First-principles data

- Ga2STe2 (space group Imm2), -1.5% biaxial strain in the (100) plane: hybrid DFT (HSE06) volume 28.6 Å³ per atom
- Ag1 Cd2 In1 Se4 (space group Cm): PBEsol+D3 volume 26.5 Å³ per atom
- Re1 S4 V1 (space group R3m): rev-vdW-DF2 volume 16.6 Å³ per atom
- Sn1 Te2 Zn1 (space group P3m1): PBEsol+D3(BJ) volume 30.2 Å³ per atom
- NbS (space group P-6m2), +2% biaxial strain in the (10-10) plane: BEEF-vdW volume 16.1 Å³ per atom; vs experimental value: unstrained NbS (P-6m2): volume = 15.55 Å³/atom (diffraction)
- F2 O6 P2 Si1 (space group P3̄): rev-vdW-DF2 volume 11.5 Å³ per atom
- Pb2 Se1 Te2 (space group Cmcm): SG4 volume 30.5 Å³ per atom
- Cs2TlRhF6 (space group Fm-3m): hybrid DFT (HSE06) volume 20.2 Å³ per atom